With DFT (PBE), we obtain for the (11-20) surface plane of CSi3 (R3m, rhombohedral) (thickness t = 3.4 Å) an ionization potential of 5.01 eV. Calculations on the (110) surface of rock-salt LiCl (Fm-3m) (12.6 Å film) with DFT-LDA yield a γ_surf of 0.47 J m⁻². Calculations on GaIn3Te4 (P-1, triclinic) with DFT (PBEsol) yield a lowest q = 0 optical phonon frequency ν_opt (minus sign if imaginary) of 55.66 cm-1. Calculations on the (010) surface plane of S2Se2TeZn5 (Imm2, orthorhombic) (thickness t = 8.0 Å) with MACE-MPA-0 (machine-learned potential) yield a γ_surf of 0.28 J m⁻². Calculations on the (11-20) surface plane of beta-tungsten disilicide (thickness t = 3.1 Å) with DFT (PBEsol) yield a vacuum work function of 4.67 eV. Experiment gives WSi2 (I4/mmm) a work function of 4.62 eV. Calculations on a neutral Se-site vacancy (site 2 of 4) in Se4SnTi (P3m1, trigonal) (24-atom supercell, referenced to the pure elements) with PBE+D3(BJ) yield an E_form of 1.28 eV. Calculations on a free-standing 2D crystal of SSc4Se2Te3 with DFT (PBEsol) yield a nearest-neighbor distance averaged over all atoms of 2.720 Å, a thickness t measured between outermost atomic centres of 6.617 Å, an a of 3.907 Å, a b of 6.799 Å, a mean nearest-neighbour (NN) distance of tellurium for a coordination number of 3 of 2.839 Å and a mean nearest-neighbour (NN) distance of sulfur for a coordination number of 3 of 2.779 Å. With MACE-MPA-0 (machine-learned potential), we obtain for the (110) surface of AlSb (F-43m) (11.0 Å film) a γ_surf of 0.54 J m⁻². With r2SCAN meta-GGA, we obtain for MgO6Si2Zn (R3, rhombohedral) a ΔE_f of -2.67 eV atom⁻¹. Calculations on cuprite dicopper oxide with HSE06 hybrid DFT yield a calculated widest DOS gap near the Fermi level E_F of 2.102 eV and a calculated energy gap between occupied and unoccupied states of 2.102 eV. In the lab, it shows a band gap of 2.0 eV (0 K). With CHGNet 0.3.0 (machine-learned potential), we obtain for Fe2O3 (R-3c) a volume per atom of 10.7 Å3/atom. In experiments on Fe2O3 (C2/c), the volume is 10.07 Å³/atom (293 K, diffraction). With PW91, we obtain for FeCo2 (P-3m1) a D(E) averaged from about 0.2 eV below to about 0.2 eV above E_F of 0.982 states/eV per atom, a ⟨v_F⟩ of 3.106 10⁵ m/s, a near-E_F spin polarization of -63.53 % and a largest atomic spin magnetic moment of 2.509 μB.